{"compound": "GaBN2", "space_group": "#156", "method": "PBEsol", "V/N [Å³/atom]": 9}
{"compound": "ordered Sn0.5Ge0.5O", "space_group": "#36", "method": "optB88-vdW", "V/N [Å³/atom]": 17}
{"compound": "YLuAl2O6", "space_group": "P-3m1", "system": "at 5 GPa", "method": "PBE", "V/N [Å³/atom]": 11}
{"compound": "KLiO8I2", "space_group": "#166", "system": "pressurized to 2.5 GPa", "method": "CHGNet 0.3.0 (machine-learned potential)", "V/N [Å³/atom]": 15}
{"compound": "elpasolite Rb2KScF6", "method": "PBEsol", "V/N [Å³/atom]": 18, "lab value": "volume 18.34 Å³/atom (300 K, diffraction)"}
{"compound": "Li6FeCl8 Suzuki phase", "method": "MACE-MPA-0 (machine-learned potential)", "V/N [Å³/atom]": 19}
{"compound": "NaNbO3", "space_group": "#38", "method": "revPBE", "V/N [Å³/atom]": 13, "lab value": "NaNbO3 (Pbcm): volume 11.88 Å³/atom (diffraction)"}
{"compound": "ordered PbS0.5Se0.5", "space_group": "#123", "method": "PBEsol", "V/N [Å³/atom]": 27}